Relaxed structures from a DFT study of interstitial Ag in CaF2 (Fm-3m)

They can include metastable forms and reference structures, such as a clean host or a free molecule. Learned potentials proposed many of the starting structures, and made any amorphous part.

A periodic cell (AgCa20F40, charge +1), relaxed in r2SCAN with forces of up to 0.16 eV/Å left:
61
Lattice="-2.7192 5.4383 8.1575 8.1575 5.4383 2.7192 -8.1575 5.4383 -2.7192" pbc="T T T"
F -4.08 4.081 -1.36
F -6.793 6.787 -1.395
Ca -2.724 2.718 -0.019
Ca -5.431 5.441 -0.015
Ca -2.725 8.157 -0.023
F -4.076 4.081 1.339
F -1.363 4.08 1.32
F 1.364 4.088 1.324
F -6.784 6.785 1.331
F -4.063 6.795 1.34
F -1.363 6.795 1.332
F -4.063 9.519 1.34
F -1.363 9.518 1.333
F 1.347 6.788 1.358
F 1.347 9.527 1.358
Ca 0.006 2.718 2.546
Ca -2.718 5.435 2.688
Ca 2.726 5.434 2.704
Ag -8.16 8.157 2.701
Ca -5.29 8.157 2.71
Ca -0.021 8.157 2.684
Ca -2.718 10.879 2.687
F -1.373 4.089 4.04
F 6.794 6.795 4.038
F -4.1 12.226 4.05
F -1.374 12.225 4.041
F 1.374 4.089 4.051
F -4.065 6.787 4.069
F -1.371 6.814 4.053
F 1.363 6.814 4.05
F 4.082 6.795 4.059
F -9.538 9.528 4.07
F -6.791 9.53 4.079
F -4.064 9.526 4.07
F -1.372 9.5 4.052
F 1.363 9.499 4.05
Ca -0.003 5.595 5.419
Ca -2.736 8.156 5.437
Ca 2.733 8.157 5.399
Ca -0.003 10.719 5.419
Ca -5.446 10.877 5.43
Ca -2.876 13.595 5.41
F -4.088 6.795 6.778
F -1.368 6.816 6.788
F 1.364 6.817 6.785
F -4.088 9.517 6.778
F -1.367 9.497 6.788
F 1.364 9.497 6.784
F 4.058 9.526 6.769
F -6.8 12.23 6.785
F -4.099 12.232 6.782
F -1.38 12.222 6.789
F 1.367 12.223 6.798
Ca -2.732 10.876 8.134
Ca 2.711 10.874 8.149
Ca 0.016 8.156 8.161
Ca -0.013 13.595 8.291
F 1.357 9.521 9.504
F 4.058 9.519 9.501
F 1.358 12.232 9.516
Ca 5.426 10.876 10.853

A periodic cell (AgCa20F40, charge +3, atomic moments summing to 2 μB), relaxed in r2SCAN with forces of up to 0.23 eV/Å left:
61
Lattice="-2.7192 5.4383 8.1575 8.1575 5.4383 2.7192 -8.1575 5.4383 -2.7192" pbc="T T T"
F -6.734 6.764 -1.427
Ca -2.72 2.718 -0.003
Ca -5.406 5.425 -0.017
Ca -0.033 5.406 0.047
Ca -2.717 8.159 -0.008
F -4.065 4.071 1.332
F -6.771 6.731 1.331
F -4.029 6.767 1.334
F 1.323 6.786 1.329
F -4.127 9.524 1.323
F -1.35 4.051 1.424
F 1.396 4.089 1.385
F -1.377 6.768 1.357
F -1.397 9.501 1.355
F 1.295 9.55 1.42
Ca 0.074 2.641 2.465
Ca -2.734 5.43 2.691
Ca 8.122 5.448 2.729
Ca 2.752 5.47 2.666
Ca -5.199 8.101 2.675
Ca -0.059 8.129 2.698
Ag -8.157 8.157 2.718
Ca -2.764 10.84 2.669
F 1.351 6.707 4.048
F 4.084 6.783 4.035
F -6.976 9.419 3.967
F 1.386 9.391 4.044
F -4.109 6.779 4.101
F -1.432 6.794 4.074
F 6.774 6.763 4.118
F -4.154 9.526 4.085
F -1.422 9.526 4.056
F -9.542 9.582 4.103
F -4.002 12.224 4.067
F 1.263 3.88 4.171
F -1.18 12.333 4.187
F -1.249 3.983 4.254
Ca 2.772 8.125 5.397
Ca 0.064 10.585 5.372
Ca -0.064 5.726 5.499
Ca -2.769 8.188 5.475
Ca -5.395 10.915 5.481
Ca -2.962 13.651 5.478
F 1.25 12.329 6.618
F -1.263 12.434 6.701
F -4.093 6.806 6.818
F 1.42 6.788 6.814
F -1.385 6.921 6.829
F -4.084 9.53 6.834
F 1.432 9.519 6.797
F 4.11 9.534 6.769
F -6.774 9.55 6.753
F -1.351 9.606 6.824
F -4.03 12.225 6.828
F -6.761 12.251 6.799
Ca 0.061 8.185 8.173
Ca 2.737 10.879 8.181
Ca -0.076 13.672 8.406
F 1.351 12.261 9.445
F 1.374 9.547 9.513
F 4.032 9.548 9.535

A periodic cell (AgCa20F40, charge -1), relaxed in r2SCAN with forces of up to 0.13 eV/Å left:
61
Lattice="-2.7192 5.4383 8.1575 8.1575 5.4383 2.7192 -8.1575 5.4383 -2.7192" pbc="T T T"
F -6.801 6.803 -1.4
F -4.047 4.062 -1.343
Ca -2.719 2.718 -0.003
Ca -5.399 5.394 -0.049
Ca -0.04 5.392 0.046
Ca -2.72 8.155 -0.006
F -6.663 6.661 1.21
F -1.393 4.063 1.334
F 1.355 4.072 1.319
F -4.056 6.812 1.323
F -4.056 9.501 1.323
F -4.083 4.072 1.357
F -1.358 6.804 1.361
F 1.361 6.802 1.399
F 4.109 6.81 1.377
F -1.359 9.509 1.361
F 1.362 9.513 1.399
Ca -0.008 2.717 2.688
Ca -2.766 5.484 2.675
Ca 2.755 5.48 2.67
Ag -8.168 8.158 2.719
Ca -5.41 8.154 2.715
Ca 0.008 8.158 2.726
Ca -2.767 10.829 2.678
Ca 8.12 5.481 2.764
F -1.508 4.221 3.939
F 1.493 4.215 3.931
F -1.51 12.1 3.934
F 6.764 6.809 4.05
F -4.032 6.801 4.074
F -1.345 6.832 4.067
F 1.369 6.83 4.088
F 4.074 6.802 4.077
F -4.039 9.509 4.075
F -1.348 9.486 4.067
F 1.368 9.485 4.088
F -4.119 12.24 4.077
F -9.653 9.651 4.23
F -6.651 9.66 4.207
Ca 0 5.481 5.435
Ca -2.706 8.157 5.429
Ca 2.71 8.159 5.442
Ca -0.001 10.834 5.436
Ca -2.748 13.593 5.436
Ca -5.388 10.921 5.476
F -4.074 6.802 6.792
F -1.368 6.827 6.786
F 1.35 6.833 6.803
F -4.073 9.509 6.793
F -1.367 9.482 6.786
F 1.349 9.489 6.804
F 4.042 9.509 6.797
F -6.8 12.239 6.789
F -4.097 12.251 6.826
F -1.49 12.091 6.949
F 1.519 12.105 6.929
Ca -0.006 8.158 8.146
Ca 2.768 10.829 8.192
Ca -0.004 13.594 8.184
F 1.358 9.512 9.509
F 4.058 9.5 9.544

A periodic cell (AgCa20F40, atomic moments summing to 0.7 μB), relaxed in r2SCAN with forces of up to 0.12 eV/Å left:
61
Lattice="-2.7192 5.4383 8.1575 8.1575 5.4383 2.7192 -8.1575 5.4383 -2.7192" pbc="T T T"
F -4.069 4.071 -1.355
F -6.8 6.796 -1.408
Ca -2.722 2.718 -0.019
Ca -5.417 5.418 -0.037
Ca -0.028 5.418 -0.002
Ca -2.723 8.157 -0.02
F -4.08 4.076 1.344
F -1.375 4.071 1.318
F 1.357 4.08 1.311
F -6.718 6.715 1.255
F -4.059 6.804 1.327
F -1.36 6.799 1.338
F -4.059 9.51 1.327
F -1.36 9.514 1.338
F 1.354 6.796 1.37
F 4.088 6.804 1.363
F 1.354 9.518 1.37
Ca -0.001 2.718 2.61
Ca -2.739 5.457 2.675
Ca 2.741 5.458 2.683
Ca 8.13 5.457 2.717
Ag -8.16 8.157 2.7
Ca -5.349 8.157 2.701
Ca -0.011 8.157 2.698
Ca -2.739 10.856 2.675
F -1.448 4.16 3.976
F 1.441 4.16 3.974
F 6.782 6.804 4.036
F -1.448 12.154 3.976
F -4.052 6.796 4.061
F -1.361 6.823 4.053
F 1.363 6.822 4.059
F 4.077 6.799 4.063
F -4.052 9.518 4.061
F -1.362 9.491 4.052
F 1.363 9.491 4.06
F -9.604 9.597 4.145
F -6.716 9.598 4.143
F -4.112 12.233 4.058
Ca -0.003 5.542 5.419
Ca -2.722 8.156 5.427
Ca 2.718 8.157 5.411
Ca -0.003 10.771 5.419
Ca -5.424 10.896 5.444
Ca -2.814 13.595 5.416
F -4.083 6.799 6.775
F -1.369 6.822 6.777
F 1.356 6.823 6.784
F -4.083 9.514 6.775
F -1.369 9.491 6.778
F 1.355 9.491 6.784
F 4.046 9.518 6.777
F -6.805 12.237 6.78
F -4.105 12.243 6.792
F -1.446 12.154 6.864
F 1.442 12.154 6.863
Ca 0.004 8.156 8.14
Ca 2.733 10.856 8.163
Ca -0.006 13.595 8.23
F 1.352 9.515 9.499
F 4.052 9.509 9.51

A periodic cell (AgCa20F40, charge +2, atomic moments summing to 1 μB), relaxed in r2SCAN with forces of up to 0.21 eV/Å left:
61
Lattice="-2.7192 5.4383 8.1575 8.1575 5.4383 2.7192 -8.1575 5.4383 -2.7192" pbc="T T T"
F -6.797 6.791 -1.317
Ca -2.723 2.718 -0.019
Ca -5.412 5.421 -0.048
Ca -2.722 8.157 -0.019
F -4.078 4.086 1.32
F -1.384 4.114 1.305
F 1.38 4.099 1.317
F -4.133 6.794 1.329
F -1.385 6.809 1.33
F -4.058 9.527 1.347
F -1.373 9.538 1.337
F 1.352 9.522 1.277
F 1.333 6.776 1.363
F 4.096 6.761 1.375
F -6.932 6.963 1.494
Ca -0.02 2.785 2.498
Ca 2.737 5.431 2.711
Ca -2.734 5.451 2.679
Ca 8.125 5.454 2.729
Ag -8.161 8.157 2.7
Ca -5.224 8.186 2.743
Ca -0.034 8.184 2.661
Ca -2.716 10.89 2.693
F -9.389 9.351 3.904
F -1.345 4.084 4.031
F -1.376 6.835 4.042
F 1.374 6.88 4.021
F -6.798 9.465 4.018
F 1.356 9.589 4.022
F -4.119 12.213 4.026
F 1.344 4.121 4.071
F -4.067 6.783 4.083
F 4.084 6.798 4.059
F 6.794 6.811 4.061
F -4.045 9.538 4.094
F -1.382 9.512 4.062
F -1.366 12.287 4.102
Ca 0.03 5.661 5.363
Ca 2.736 8.178 5.382
Ca -5.447 10.86 5.427
Ca -2.94 13.566 5.377
Ca -2.742 8.136 5.457
Ca -0.035 10.653 5.473
F -1.362 6.724 6.816
F -4.085 6.789 6.799
F 1.376 6.801 6.776
F -1.379 9.433 6.818
F -6.801 9.502 6.777
F -4.09 9.515 6.78
F 1.37 9.478 6.796
F 4.059 9.531 6.756
F -6.791 12.212 6.782
F -4.106 12.225 6.772
F -1.35 12.192 6.767
F 1.338 12.229 6.805
Ca -2.743 10.882 8.127
Ca 0.028 8.129 8.177
Ca 2.728 10.863 8.158
Ca 0.013 13.529 8.339
F 1.38 9.505 9.508
F 4.125 9.521 9.509

A periodic cell (AgCa20F40, charge -1), relaxed in r2SCAN with forces of up to 0.12 eV/Å left:
61
Lattice="-2.7192 5.4383 8.1575 8.1575 5.4383 2.7192 -8.1575 5.4383 -2.7192" pbc="T T T"
F -6.562 6.679 -1.454
Ca -2.717 2.684 -0.276
Ca -5.387 5.399 -0.042
Ca -2.709 8.132 -0.008
F -0.185 2.859 0.134
Ca -0.041 5.302 0.072
F -6.694 6.775 1.334
F 1.518 4.157 1.419
F -4.087 6.757 1.396
F -1.344 6.753 1.407
F 1.328 6.798 1.399
F -1.413 9.382 1.355
F -4.13 9.452 1.357
F 1.347 9.518 1.393
Ag -2.254 3.397 2.282
Ca 0.292 2.553 2.524
Ca 2.75 5.467 2.747
Ca -5.494 8.216 2.724
Ca 0.031 8.23 2.722
Ca -2.715 10.855 2.738
Ca -2.744 5.896 2.996
F 3.677 9.085 3.613
F 4.234 6.657 4.001
F -6.802 9.575 4.018
F 1.248 4.074 4.059
F 1.408 6.801 4.091
F -4.11 9.608 4.058
F 1.248 9.574 4.133
F -1.415 9.661 4.129
F -4.058 12.346 4.056
F -4.187 7.038 4.223
F -1.287 7.106 4.179
F -9.48 9.501 4.205
F -1.251 12.463 4.193
F 7.085 6.403 4.364
F -1.768 4.596 4.566
Ca 2.683 8.21 5.403
Ca -5.451 10.975 5.377
Ca -0.021 10.966 5.431
Ca 0.018 5.501 5.465
Ca -2.707 13.642 5.507
Ca -2.72 8.266 5.634
F -6.794 9.559 6.604
F 3.902 9.718 6.64
F -4.135 6.676 6.738
F -4.189 9.668 6.697
F -1.315 6.793 6.758
F 1.366 6.878 6.788
F 1.308 9.549 6.8
F -1.294 9.633 6.777
F -6.743 12.267 6.797
F -4.061 12.255 6.816
F 1.324 12.286 6.772
F -1.411 12.235 6.87
Ca -2.687 5.478 8.118
Ca -0.043 8.206 8.125
Ca 2.657 10.867 8.135
Ca -0.048 13.589 8.171
F 1.292 12.206 9.442
F 1.396 9.512 9.527
F 4.066 9.512 9.49

A periodic cell (AgCa20F40, charge -1), relaxed in r2SCAN with forces of up to 0.19 eV/Å left:
61
Lattice="-2.7192 5.4383 8.1575 8.1575 5.4383 2.7192 -8.1575 5.4383 -2.7192" pbc="T T T"
F -6.717 6.674 -1.381
Ca -2.697 2.64 -0.053
Ca -2.691 8.212 -0.132
Ca -5.18 5.624 0.088
F -1.508 6.558 1.131
F 1.159 9.257 1.104
F -3.961 3.996 1.208
F -1.406 9.447 1.217
F -1.329 3.977 1.301
F 1.359 3.963 1.277
F 1.324 6.595 1.291
F -3.937 6.99 1.324
F -4.09 9.545 1.329
F 4.061 6.809 1.366
F -6.81 7.033 1.377
Ca -0.241 7.723 2.482
Ca 0.001 2.663 2.667
Ca -2.889 5.339 2.703
Ca 2.732 5.429 2.703
Ca -5.378 8.148 2.727
Ca -2.731 10.829 2.685
Ag 0.721 9.848 3.489
F -1.709 9.088 3.721
F -1.357 3.925 3.995
F 1.363 4.129 4.011
F -1.405 6.53 4.008
F 1.329 6.785 4.003
F -9.493 9.528 3.96
F -6.815 9.549 4.038
F -4.081 12.227 4.003
F 6.819 6.722 4.059
F -3.987 6.848 4.128
F 4.072 6.8 4.061
F -4.156 9.545 4.087
F -1.34 12.053 4.147
Ca 0.023 5.399 5.373
Ca -2.71 8.128 5.433
Ca 2.674 8.288 5.363
F 2.748 10.823 5.386
Ca -5.444 10.9 5.355
Ca -2.669 13.519 5.4
Ca 0.185 11.096 5.718
F 1.358 6.812 6.72
F -4.107 9.458 6.743
F -1.342 9.557 6.664
F -4.041 12.188 6.705
F -6.732 12.305 6.711
F -4.073 6.738 6.784
F -1.358 6.798 6.762
F 4.147 9.383 6.85
F -6.823 9.603 6.76
F 1.304 9.478 6.93
F -1.345 12.291 6.873
F 1.446 12.416 6.972
Ca -0.018 8.111 8.114
Ca -2.734 10.755 8.061
Ca 2.781 10.858 8.051
Ca -2.704 16.254 8.109
Ca 0.019 13.649 8.19
F 4.117 9.493 9.43
F 1.368 9.554 9.497

A periodic cell (AgCa20F40, charge -1), relaxed in r2SCAN with forces of up to 0.12 eV/Å left:
61
Lattice="-2.7192 5.4383 8.1575 8.1575 5.4383 2.7192 -8.1575 5.4383 -2.7192" pbc="T T T"
Ca -8.147 5.46 -2.68
F -6.768 6.801 -1.392
F -4.07 4.087 -1.347
F -4.033 6.839 -1.286
Ca -2.686 2.683 -0.03
Ca -5.381 5.513 0.007
Ca -2.805 8.232 -0.028
Ca 0.055 5.391 0.063
F -1.46 6.805 1.072
F 1.42 6.867 1.247
F -1.309 3.943 1.252
F 1.465 4.004 1.286
F -3.828 4.186 1.278
F -6.802 6.919 1.319
F -1.442 9.573 1.272
F 4.033 4.147 1.415
F -4.035 6.819 1.432
F 4.083 6.791 1.409
F -4.101 9.574 1.385
F 1.342 9.552 1.483
Ca -0.186 8.065 2.398
Ca 0.052 2.836 2.723
Ca -2.441 5.431 2.662
F -0.01 5.514 2.736
Ca -2.703 10.911 2.722
Ca 2.537 5.49 2.787
Ca -5.363 8.105 2.752
F -1.681 7.096 3.848
F -1.22 9.614 3.974
F 6.84 6.795 4.125
F 4.12 6.858 4.096
F -6.715 9.328 4.146
F -4.009 9.582 4.094
F -4.097 12.296 4.108
F -1.369 12.254 4.095
F -1.371 3.943 4.205
F 1.452 4.033 4.213
F -4.195 6.881 4.229
F -9.552 9.41 4.247
F 1.788 9.914 4.406
Ag 0.8 7.528 4.805
Ca -2.714 8.185 5.443
Ca 0.039 10.903 5.41
Ca 3.168 8.455 5.493
Ca -5.393 10.84 5.484
Ca -2.715 13.542 5.523
Ca -0.029 5.121 5.572
F -1.43 6.709 6.701
F -4.041 9.498 6.801
F -1.286 9.493 6.764
F 1.338 12.129 6.826
F -4.053 12.19 6.754
F -1.336 12.191 6.799
F -4.063 6.781 6.863
F 4.307 9.713 6.897
F 1.572 9.346 6.955
F 1.124 6.409 7.122
Ca 0.043 8.113 8.135
Ca 2.733 10.883 8.22
Ca 0.065 13.557 8.203
F 4.077 9.495 9.533

A periodic cell (AgCa20F40, charge -1), relaxed in r2SCAN with forces of up to 0.13 eV/Å left:
61
Lattice="-2.7192 5.4383 8.1575 8.1575 5.4383 2.7192 -8.1575 5.4383 -2.7192" pbc="T T T"
F -6.67 6.7 -1.308
F -4.075 6.817 -1.24
Ca -2.642 2.698 0.023
Ca -5.433 5.363 0.007
Ca -0.026 5.384 0.02
Ca -2.665 8.168 -0.007
F -1.379 6.812 1.246
F -4.11 4.025 1.345
F -1.329 9.495 1.343
F 1.324 9.506 1.318
F -1.447 4.144 1.4
F 4.177 4.147 1.424
F 1.428 4.234 1.411
F -6.79 6.68 1.359
F -4.074 6.75 1.371
F 1.368 6.817 1.398
F -4.048 9.48 1.376
Ca -0.011 2.612 2.44
Ca -2.762 5.396 2.694
Ca 2.798 5.478 2.733
Ca -5.398 8.077 2.683
Ca -0.021 8.1 2.693
Ca -2.728 10.791 2.739
F -1.044 6.354 3.69
F -1.427 3.752 3.917
F 1.509 3.795 3.857
F -9.5 9.423 3.976
F -6.783 9.504 3.993
F -4.031 12.196 4.034
F 6.693 6.642 4.118
F -4 6.829 4.076
F 4.111 6.799 4.077
F -1.471 9.314 4.057
F 1.331 9.407 4.068
F -4.198 9.548 4.074
F -1.34 12.079 4.064
F 1.476 6.602 4.215
Ca 0.07 4.901 5.067
Ca -0.008 10.84 5.409
Ca -5.533 10.934 5.434
Ca -2.738 13.512 5.418
Ca 2.72 8.126 5.453
Ca -3.02 8.364 5.603
Ag -0.805 7.038 6.205
F -4.248 6.75 6.718
F -1.426 9.697 6.703
F -4.088 12.251 6.749
F -6.855 9.501 6.759
F 4.049 9.511 6.786
F 1.312 9.6 6.823
F -4.3 9.693 6.835
F -1.355 12.242 6.814
F 1.381 12.26 6.773
F 1.576 7.084 7.065
Ca -2.708 5.541 8.096
F -2.742 8.097 8.144
Ca 2.715 10.871 8.117
Ca -0.028 13.592 8.142
Ca 0.027 8.297 8.382
F 4.123 9.52 9.487
F 1.329 12.263 9.493

A periodic cell (AgCa39F78, charge +1), relaxed in r2SCAN:
118
Lattice="-8.1575 5.4383 8.1575 -8.1575 -8.1575 5.4383 8.1575 5.4383 8.1575" pbc="T T T"
F -1.359 -1.361 1.361
Ca -2.706 -0.015 2.709
F -4.075 -4.079 4.079
F -4.071 -1.38 4.075
F -1.36 -1.362 4.082
F -4.065 1.346 4.069
F -1.338 1.351 4.071
F 1.362 1.362 4.08
Ca -5.439 -5.419 5.448
Ca -2.709 -2.731 5.442
Ca -5.439 -0.166 5.442
Ca 0.015 -0.012 5.437
Ag -5.438 2.72 5.439
Ca -2.552 2.719 5.441
Ca 2.719 2.719 5.438
F -6.796 -6.794 6.796
F -6.795 -4.076 6.8
F -4.082 -4.075 6.802
F -6.808 -1.379 6.81
F -4.07 -1.379 6.81
F -1.359 -1.358 6.798
F -6.81 1.347 6.811
F -4.067 1.348 6.815
F -1.338 1.35 6.807
F 1.361 1.36 6.796
F -6.811 4.093 6.809
F -4.065 4.093 6.811
F -1.338 4.087 6.809
F 1.361 4.075 6.796
F 4.077 4.075 6.799
Ca -8.143 -5.436 8.147
Ca 2.719 5.418 8.148
Ca -5.439 -2.73 8.178
Ca -8.171 -0.012 8.173
Ca -2.706 -0.012 8.174
Ca 0.015 2.717 8.17
Ca -5.439 2.721 8.324
F -9.495 -4.07 9.509
F -6.797 -4.08 9.521
F -4.08 -4.079 9.521
F -9.518 -1.361 9.521
F -6.795 -1.356 9.521
F -4.082 -1.355 9.522
F -1.359 -1.36 9.519
F -9.517 1.362 9.518
F -6.807 1.353 9.539
F -4.071 1.353 9.538
F -1.361 1.362 9.52
F 1.363 1.356 9.514
F -6.806 4.089 9.535
F -4.071 4.09 9.538
F -1.36 4.077 9.516
F 1.361 4.075 9.522
F 4.077 4.076 9.521
Ca -8.143 -2.707 10.88
Ca -2.735 -2.707 10.88
Ca -10.866 0.013 10.876
Ca -5.439 -0.009 10.897
Ca -0.01 0.013 10.874
Ca -8.169 2.721 10.89
Ca -2.709 2.721 10.89
Ca 2.72 2.701 10.868
Ca -0.013 5.424 10.865
Ca -5.438 5.458 10.888
F -9.517 -1.357 12.233
F -6.796 -1.362 12.241
F -4.081 -1.362 12.24
F -1.359 -1.357 12.234
F -12.229 -1.339 12.244
F -9.518 1.361 12.238
F -6.801 1.36 12.236
F -4.076 1.358 12.239
F -1.36 1.359 12.236
F 1.356 1.36 12.237
F -6.795 4.081 12.233
F -4.08 4.08 12.234
F -1.359 4.077 12.24
F 1.353 4.059 12.229
F -4.08 6.8 12.236
F -1.381 6.79 12.227
F 1.346 6.785 12.225
Ca -10.863 -2.704 13.608
Ca -0.013 -2.704 13.608
Ca -8.168 -0.001 13.584
Ca -2.709 -0.002 13.585
Ca -5.438 2.728 13.578
Ca -0.011 2.706 13.598
Ca -2.733 5.426 13.594
Ca -0.167 8.158 13.595
F -6.806 -1.37 14.935
F -4.071 -1.371 14.939
F -6.805 1.367 14.935
F -4.07 1.367 14.935
F -12.239 -1.356 14.95
F -9.517 -1.357 14.958
F -1.359 -1.358 14.957
F -9.516 1.357 14.953
F -1.361 1.356 14.956
F -6.796 4.075 14.951
F -4.081 4.075 14.953
F -1.357 4.079 14.953
F -4.079 6.798 14.95
F -1.381 6.789 14.965
F -1.381 9.525 14.965
Ca -5.438 -0.001 16.15
Ca -10.892 0.003 16.304
Ca -8.171 2.732 16.3
Ca -2.705 2.731 16.301
Ca -5.438 5.449 16.294
Ca -2.734 8.155 16.327
F -9.539 1.371 17.668
F -6.81 1.371 17.658
F -4.066 1.373 17.663
F -6.806 4.099 17.663
F -4.069 4.099 17.662
F -4.082 6.795 17.673
Ca -5.438 2.886 19.03
F -6.806 4.099 20.399

A periodic cell (AgCa39F78, charge +3, atomic moments summing to 1.9 μB), relaxed in r2SCAN:
118
Lattice="-8.1575 5.4383 8.1575 -8.1575 -8.1575 5.4383 8.1575 5.4383 8.1575" pbc="T T T"
F -1.353 -1.379 1.358
Ca -2.682 -0.056 2.678
F -4.047 -1.44 4.047
F -4.042 1.314 4.047
F -1.293 1.319 4.038
F -4.079 -4.117 4.081
F -1.357 -1.372 4.092
F 1.379 1.372 4.08
Ca -2.691 -2.757 5.435
Ca -5.372 -0.281 5.382
Ca 0.041 -0.034 5.421
Ag -5.44 2.718 5.438
Ca -2.436 2.655 5.371
Ca 2.718 2.717 5.438
Ca -8.194 -8.104 5.48
Ca -5.441 -5.385 5.479
F -4.178 1.461 6.636
F -6.707 1.541 6.721
F -4.253 3.979 6.684
F -6.784 -6.768 6.798
F -6.789 -4.016 6.802
F -4.077 -4.036 6.815
F -1.357 -1.358 6.795
F -6.797 -1.277 6.807
F -4.039 -1.326 6.819
F -1.389 1.315 6.807
F 1.346 1.344 6.792
F -6.84 4.123 6.827
F -1.442 4.074 6.797
F 1.312 4.056 6.792
F 4.057 4.062 6.798
Ca -8.12 -5.422 8.124
Ca 2.708 5.375 8.13
Ca -5.441 -2.713 8.2
Ca -8.208 -0.047 8.229
Ca -2.679 -0.045 8.217
Ca 0.006 2.694 8.164
Ca -5.501 2.787 8.443
F -9.543 -4.063 9.476
F -6.81 -4.07 9.523
F -4.067 -4.066 9.523
F -9.54 -1.376 9.532
F -6.811 -1.354 9.539
F -1.361 -1.362 9.522
F -4.09 -1.337 9.527
F -9.533 1.345 9.539
F 1.354 1.315 9.499
F -6.834 1.355 9.508
F -4.09 1.372 9.461
F -1.376 1.363 9.515
F 1.343 4.039 9.513
F 4.063 4.047 9.519
F -4.065 4.132 9.481
F -1.374 4.072 9.497
F -6.83 4.131 9.577
Ca 2.72 2.663 10.836
Ca -0.046 5.37 10.831
Ca -8.15 -2.712 10.892
Ca -2.762 -2.688 10.895
Ca -10.87 -0.002 10.892
Ca -5.448 -0.016 10.906
Ca -0.028 0.036 10.88
Ca -8.188 2.717 10.913
Ca -2.715 2.717 10.884
Ca -5.429 5.498 10.904
F -9.513 -1.363 12.246
F -4.097 -1.359 12.241
F -1.361 -1.348 12.225
F -9.516 1.341 12.248
F -4.079 1.361 12.224
F -1.362 1.376 12.226
F 1.357 1.396 12.234
F -6.78 4.076 12.233
F -4.077 4.086 12.207
F -1.366 4.08 12.227
F 1.353 4.111 12.198
F -4.035 6.817 12.242
F -1.281 6.8 12.236
F -12.231 -1.397 12.274
F -6.801 -1.37 12.267
F 1.329 -1.281 12.268
F -6.797 1.356 12.253
F 1.53 6.895 12.352
Ca -10.83 -2.653 13.643
Ca -8.163 -0.001 13.59
Ca -2.688 0 13.561
Ca -5.43 2.734 13.569
Ca -0.009 2.719 13.582
Ca -2.729 5.429 13.581
Ca -0.286 8.219 13.662
F -4.046 -1.414 14.895
F -1.344 1.371 14.935
F -6.789 4.056 14.944
F -4.066 4.071 14.935
F -1.338 4.093 14.942
F -9.502 -1.355 14.977
F -6.813 -1.415 14.992
F -12.221 -1.322 14.959
F -1.364 -1.342 14.961
F -6.788 1.346 15.015
F -9.502 1.353 14.956
F -4.042 1.363 14.968
F -4.068 6.785 14.951
F -1.334 6.779 14.997
F -1.428 9.554 14.998
Ca -5.375 -0.07 16.03
Ca -2.669 2.764 16.246
Ca -10.885 0.024 16.307
Ca -8.199 2.762 16.256
Ca -5.438 5.43 16.273
Ca -2.758 8.139 16.35
F -9.49 1.403 17.665
F -6.837 4.043 17.652
F -4.082 3.996 17.664
F -4.092 6.733 17.672
F -4.168 1.176 17.753
F -6.699 1.258 17.835
Ca -5.505 2.998 19.09

A periodic cell (AgCa39F78, charge -1), relaxed in r2SCAN:
118
Lattice="-8.1575 5.4383 8.1575 -8.1575 -8.1575 5.4383 8.1575 5.4383 8.1575" pbc="T T T"
F -1.383 -1.46 1.336
F -1.116 0.989 1.609
Ca -2.711 -0.019 2.747
F -4.07 -4.036 4.104
F -4.083 -1.34 4.102
F -1.357 -1.334 4.097
F 1.466 1.277 4.087
F -4.074 1.397 4.071
F -1.27 1.464 4.187
Ca -5.473 -5.426 5.407
Ca -5.454 -0.005 5.436
Ca -0.004 0.019 5.445
Ca -2.726 -2.7 5.468
Ca 2.709 2.703 5.45
Ca -2.714 2.756 5.465
F -6.546 -6.962 6.733
F -4.051 -4.073 6.809
F -6.812 -1.364 6.804
F -4.086 -1.344 6.805
F -1.368 -1.347 6.801
F -6.796 1.365 6.785
F -4.088 1.367 6.772
F -1.367 1.363 6.831
F 1.34 1.384 6.807
F 4.08 4.045 6.796
F -6.799 4.061 6.79
F -4.081 4.1 6.776
F 1.389 4.082 6.826
F -6.639 -4.026 6.87
F -1.314 4.059 6.971
Ca -7.845 -5.64 7.984
Ca -8.126 0.022 8.147
Ca -5.441 2.726 8.13
Ca -5.43 -2.694 8.181
Ca -2.715 0.015 8.158
Ca 0.002 2.713 8.207
Ca 2.732 5.433 8.17
F -4.092 1.365 9.446
F -4.133 -4.106 9.511
F -6.788 -1.377 9.53
F -4.075 -1.354 9.502
F -1.385 -1.354 9.517
F -9.521 1.388 9.523
F -6.797 1.357 9.5
F -1.362 1.354 9.515
F 1.346 1.363 9.539
F -6.786 4.035 9.512
F -4.069 4.077 9.482
F 1.36 4.089 9.538
F 4.075 4.06 9.523
F -6.894 -4.129 9.55
F -9.445 -1.131 9.613
F -1.352 4.1 9.583
F -9.924 -3.576 10.032
Ca -2.749 -2.776 10.833
Ca -5.466 0.008 10.849
Ca -2.732 2.747 10.831
Ca -8.168 2.737 10.86
Ca 2.724 2.75 10.881
Ca -5.362 5.372 10.885
Ca 0.006 5.42 10.922
Ca -8.142 -2.689 10.956
Ca -0.011 -0.001 10.986
Ca -10.87 0.092 10.964
F -1.428 -1.495 12.144
F -4.145 -1.417 12.144
F -4.111 1.381 12.063
F -1.459 1.437 12.12
F -6.824 1.357 12.219
F 1.43 1.41 12.175
F -6.806 4.072 12.224
F 1.363 6.793 12.24
F -12.222 -1.339 12.279
F -9.517 -1.317 12.288
F -6.8 -1.335 12.272
F -9.508 1.408 12.276
F -4.064 4.06 12.263
F -1.352 4.064 12.292
F 1.35 4.064 12.267
F -4.042 6.78 12.26
F -1.357 6.785 12.255
Ca -2.743 -0.055 13.329
Ca -10.857 -2.699 13.601
Ca 0.024 -2.691 13.569
Ca -8.152 0.02 13.629
Ca -0.03 2.521 13.643
Ca -5.49 2.712 13.573
Ca -2.705 5.406 13.614
Ca -0.01 8.151 13.593
F -0.152 0.097 13.736
F -4.434 1.063 14.565
F -3.979 -1.472 14.889
F -1.359 9.475 14.934
F -12.159 -1.36 14.978
F -9.475 -1.355 14.987
F -6.777 -1.368 14.965
F -9.552 1.369 14.967
F -6.917 1.406 14.986
F -6.819 4.107 14.953
F -4.135 4.056 15.007
F -1.359 4.059 15.007
F -4.094 6.761 14.965
F -1.364 6.77 14.961
Ag -2.205 0.656 15.865
Ca -10.876 -0.014 16.311
Ca -5.457 0.006 16.276
Ca -8.19 2.741 16.335
Ca -5.504 5.478 16.334
Ca -2.719 8.147 16.314
Ca -2.761 3.119 16.567
F -4.259 1.503 17.553
F -9.555 1.344 17.665
F -6.874 1.352 17.682
F -6.842 4.09 17.666
F -4.085 6.836 17.683
F -4.182 4.262 17.819
Ca -5.469 2.719 19.034
F -6.756 4.04 20.327
